Calculated properties

formula; symmetry; system; functional; atomic volume [Å^3/atom]; expt.
MgScGa2; No. 123; -; DFT-LDA; 17.0; -
Mg3Hg3Se5Te; No. 156; -; DFT (PBEsol); 28.4; -
Ga2S2Te; I41md; -3% uniaxial strain along [100]; DFT (PBEsol); 24.8; -
LaSeCl; No. 59; -; DFT-LDA; 27.9; -
CaTi2Ir2; No. 139; 7.5 GPa; r²SCAN+SOC; 18.4; -
bismuth vanadate (BiVO4); No. 12; -; r2SCAN meta-GGA; 15.8; BiVO4 (Pbcn): volume = 13.44 Å³/atom (diffraction)
MgY4Se7; No. 8; -; r2SCAN meta-GGA; 25.2; -
NaAgAu2Se2; C2/m; -; r²SCAN+D3(BJ)-ATM; 25.6; -
Pb3Sn2S5; No. 166; -; HISS; 25.6; -
Ta2VGe6; No. 21; -; HSE06 hybrid DFT; 15.4; -
NaCl-type hafnium carbide; -; +1% biaxial strain parallel to (111); r2SCAN meta-GGA; 12.7; -
CaScZn4; No. 47; -; PET-MAD-S 1.6 (machine-learned potential); 18.7; -